Computed values

1. InGaSSe [P-6m2], -2% uniaxial strain along [0001]: LDA V/N 23.8 Å³/atom
2. Nb3AlN4 [P-6m2]: PET-OMat-S (machine-learned potential) V/N 10.6 Å³/atom
3. L10 NiPt [P4/mmm]: SevenNet-0 (machine-learned potential) V/N 13.4 Å³/atom
4. GeSi3 [P2_1/m], under 1.5 GPa: GFN1-xTB (tight binding) V/N 22.1 Å³/atom
5. Y4ZnN4O [P-43m]: GGA-PBEsol V/N 14.4 Å³/atom
6. TaAl2 [P6_222]: RPBE V/N 17.2 Å³/atom
7. rock-salt ZnS [Fm-3m]: GGA-PBEsol V/N 15.8 Å³/atom; vs observed: ZnS (16-layer polytype, P63mc): volume = 19.78 Å³/atom (diffraction)
8. MnFeCo6 [P4/mmm], -1.2% biaxial strain parallel to (100): PET-OMat-S (machine-learned potential) V/N 10.1 Å³/atom
9. InGa3N4 [P3m1], -0.5% biaxial strain parallel to (0001): GFN1-xTB (tight binding) V/N 13.8 Å³/atom
10. Cd8SSe4Te3 [P3m1], -1% biaxial strain in the (0001) plane: PET-OMAD-S (machine-learned potential) V/N 29.6 Å³/atom
11. AlB2-type titanium diboride, under 16 GPa: GGA-PBE V/N 8.1 Å³/atom; vs observed: TiB2 (P6/mmm) at ambient pressure: volume = 8.59 Å³/atom (diffraction)
12. cubic diamond (carbon): LDA V/N 5.6 Å³/atom; vs observed: volume = 5.67 Å³/atom (313 K, diffraction)
13. BaPbHf2O6 [Pmm2]: GGA-PBEsol (remark: doubtful) V/N 14.2 Å³/atom
14. Pt2AgZn [Pmmm], +2% biaxial strain parallel to (100): r²SCAN V/N 15.6 Å³/atom
15. InGa2N3 [P63mc]: GFN1-xTB (tight binding) V/N 14.3 Å³/atom
16. InB3N2As2 [R3m], under 4 GPa: GGA-PBEsol V/N 12.0 Å³/atom
17. NbWMo2S8 [Cm]: PBE+D3(BJ) V/N 17.6 Å³/atom
18. CrAl3O6 [R3]: GGA-PBE V/N 9.1 Å³/atom
19. NiCu2Zn [P4/mmm], -1.5% uniaxial strain along [001]: r²SCAN V/N 11.5 Å³/atom; vs observed: unstrained NiCu2Zn (P4/mmm): volume = 12.01 Å³/atom (diffraction)
20. SnO2 (tin dioxide) [P6_222]: r2SCAN+D3(BJ) V/N 22.6 Å³/atom; vs observed: SnO2 (P42/mnm): volume = 11.91 Å³/atom (diffraction)
21. Li2AuGa [F-43m], at 15 GPa: LDA V/N 12.2 Å³/atom; vs observed: Li2AuGa (F-43m) at ambient pressure: volume = 14.81 Å³/atom (diffraction)
22. GeWO5 [I4mm], under 20 GPa: r2SCAN+SOC V/N 14.1 Å³/atom
23. Fe3Pt2Ni5 [C2/m], +4.5% biaxial strain parallel to (001): EAM (force field) V/N 11.5 Å³/atom
24. Nb4CN3 [Cmmm]: vdW-DF V/N 11.4 Å³/atom